Simulation summary

BeSO4 (space group I-4, tetragonal) by DFT (r2SCAN) => modulus of rigidity 37 GPa, elastic modulus (E) 83 GPa
Li2Sn(OH)6 (space group P-31m) by DFT (r2SCAN) => modulus of rigidity 25 GPa, elastic modulus (E) 62 GPa
Ca2FeH6 (space group Fm-3m, cubic) by r2SCAN+rVV10 => modulus of rigidity 51 GPa, elastic modulus (E) 121 GPa
gamma-CuMoO4 by r2SCAN+U => modulus of rigidity 40 GPa, elastic modulus (E) 104 GPa
ZrNbGa (space group P63/mmc, hexagonal) by DFT (r2SCAN) => modulus of rigidity 72 GPa, elastic modulus (E) 186 GPa
CaCo2GeN (space group Cmcm, orthorhombic) by DFT (r2SCAN) => modulus of rigidity 74 GPa, elastic modulus (E) 186 GPa
SrPbMnS4 (space group Fdd2, orthorhombic) by r2SCAN+rVV10 => modulus of rigidity 19 GPa, elastic modulus (E) 48 GPa
MnNi6Zn (space group P4/mmm, tetragonal) by DFT (r2SCAN) => modulus of rigidity 90 GPa, elastic modulus (E) 233 GPa
theta-Al2O3 (space group C2/m) by DFT (r2SCAN) => modulus of rigidity 113 GPa, elastic modulus (E) 287 GPa; vs expt.: Al2O3 (corundum, R-3c): shear modulus = 163 GPa (polycrystal, 298 K); Al2O3 (phase not stated): Young's modulus = 386 GPa
B2 FeSi by DFT (r2SCAN) => modulus of rigidity 139 GPa, elastic modulus (E) 355 GPa; vs expt.: FeSi (P213): shear modulus = 116.5 GPa (ultrasonic interferometry with synchrotron X-rays), Young's modulus = 310 GPa
FeSbO2F2 (space group C2/c, monoclinic) by r2SCAN+U => modulus of rigidity 52 GPa, elastic modulus (E) 125 GPa
wolframite-type MgWO4 (space group P2/c) by r2SCAN+U => modulus of rigidity 70 GPa, elastic modulus (E) 182 GPa
cubic RbSrCl3 by r2SCAN+rVV10 => modulus of rigidity 11 GPa, elastic modulus (E) 29 GPa
MgGa2Te4 (space group I-4, tetragonal) by r2SCAN+rVV10 => modulus of rigidity 17 GPa, elastic modulus (E) 44 GPa
V4O7F5 (space group P1) by r2SCAN+U => modulus of rigidity 40 GPa, elastic modulus (E) 80 GPa
NaSrAsS4 (space group Ama2, orthorhombic) by r2SCAN+rVV10 => modulus of rigidity 17 GPa, elastic modulus (E) 44 GPa
Li2ZnSnS4 (space group Pc, monoclinic) by DFT (r2SCAN) => modulus of rigidity 20 GPa, elastic modulus (E) 52 GPa
Ag2MgSiTe4 (space group I-42m, tetragonal) by r2SCAN+rVV10 => modulus of rigidity 14 GPa, elastic modulus (E) 37 GPa
BaTi2O5 (space group Pnma, orthorhombic) by r2SCAN+U => modulus of rigidity 56 GPa, elastic modulus (E) 144 GPa
Cu3Sn (space group P63/mmc, hexagonal) by DFT (r2SCAN) => modulus of rigidity 45 GPa, elastic modulus (E) 119 GPa; vs expt.: Cu3Sn (Pmmn): shear modulus = 41.69 GPa (293 K, from Young's modulus and Poisson's ratio measured in compression); Cu3Sn (phase not stated): Young's modulus = 141 GPa (intermetallic grain in 78Bi-14Cu-8Sn solder, nanoindentation)
Ba2Ta2O7 (space group Cmcm, orthorhombic) by DFT (r2SCAN) => modulus of rigidity 67 GPa, elastic modulus (E) 167 GPa
Sr2NiZn (space group R3m) by r2SCAN+rVV10 => modulus of rigidity 11 GPa, elastic modulus (E) 28 GPa
LuFe4B (space group P6/mmm, hexagonal) by DFT (r2SCAN) => modulus of rigidity 93 GPa, elastic modulus (E) 235 GPa
Mg2ZnS3 (space group Cc, monoclinic) by r2SCAN+rVV10 => modulus of rigidity 24 GPa, elastic modulus (E) 64 GPa
Gd2AgTl (space group Fm-3m) by DFT (r2SCAN) => modulus of rigidity 27 GPa, elastic modulus (E) 71 GPa
InGaAsP (space group Cc, monoclinic) by r2SCAN+rVV10 => modulus of rigidity 40 GPa, elastic modulus (E) 102 GPa
Sr2Pd3 (space group Cmce, orthorhombic) by DFT (r2SCAN) => modulus of rigidity 24 GPa, elastic modulus (E) 65 GPa
Ba(N3)Cl (space group P21/m, monoclinic) by DFT (r2SCAN) => modulus of rigidity 19 GPa, elastic modulus (E) 49 GPa
Ba2InGaO5 (space group Imma, orthorhombic) by DFT (r2SCAN) => modulus of rigidity 54 GPa, elastic modulus (E) 139 GPa
Ca2PtSi2 (space group C2/m) by DFT (r2SCAN) => modulus of rigidity 44 GPa, elastic modulus (E) 111 GPa
HfCuSi (space group Pnma, orthorhombic) by DFT (r2SCAN) => modulus of rigidity 95 GPa, elastic modulus (E) 239 GPa
Ti2V2C3 (space group R-3m, rhombohedral) by DFT-PBEsol => modulus of rigidity 139 GPa, elastic modulus (E) 352 GPa